Q: What does DFT-PBEsol give for Na2PdPtCuAg (space group P-1)?
A: The shear modulus is 42 GPa and the elastic modulus is 109 GPa.

Q: What does r2SCAN+D4 give for Lu<sub>2</sub>C (space group R-3m)?
A: The average surface energy γ<sub>avg</sub> of the Wulff particle is 1.22 J/m², the flatness of the equilibrium crystal habit is 1.26, the crystal elongation from the Wulff construction is 1 and the formation energy ΔE<sub>f</sub> for a 5 nm crystallite is -0.274 eV per atom.

Task: estimate the DFT-HSE06 result for Bi<sub>4</sub>Ti<sub>3</sub>O<sub>12</sub> (BIT) (space group I-43d).
Answer: calculated energy gap 5.1 eV
Experiment gives Bi4Ti3O12 (orthorhombic layered perovskite (Aurivillius), Aea2) a band gap of 3.33 eV (powder, UV-vis diffuse reflectance spectroscopy).

Q: What does DFT-HSE06 give for InScLi<sub>2</sub>O<sub>4</sub> (space group I-4m2)?
A: The calculated direct gap E<sub>g</sub>^dir is 5.03 eV.